How well do first-principles methods describe La3Tl (Pm-3m)?

Lattice constant a: experiment: 5.13 Å (diffraction); 5.06 Å (diffraction) | calculated: GGA-PBEsol 4.969 Å; r²SCAN 5.069 Å; GGA-PBE 5.083 Å
Volume: experiment: 33.75 Å³/atom (diffraction); 32.39 Å³/atom (diffraction) | calculated: SevenNet-l3i5 (machine-learned potential) 32.92 Å³/atom; LDA+U 29.56 Å³/atom; HSE 33.05 Å³/atom; GGA-PBEsol 30.68 Å³/atom; HISS 33.48 Å³/atom; CHGNet 0.3.0 (machine-learned potential) 32.89 Å³/atom; GGA-PBE 32.83 Å³/atom; r²SCAN 32.72 Å³/atom; PET-OMat-S (machine-learned potential) 32.78 Å³/atom; LDA 29.59 Å³/atom; PET-MAD-S 1.6 (machine-learned potential) 32.72 Å³/atom; r2SCAN+D3(BJ) 31.76 Å³/atom; r2SCAN+rVV10 31.9 Å³/atom
Band gap: experiment: 0 eV (L1_2, AuCu3 type, a metal, no gap) | calculated: HSE 0.00 eV; r2SCAN+rVV10 0.00 eV; LDA 0.00 eV; GGA-PBEsol 0.00 eV; WC 0.00 eV; r²SCAN 0.00 eV; GGA-PBE 0.00 eV; vdW-DF-cx 0.00 eV; PBEsol+SOC 0.00 eV; HISS 0.00 eV; rev-vdW-DF2 0.00 eV; LDA+U 0.00 eV; MS2 0.00 eV; LDA+SOC 0.00 eV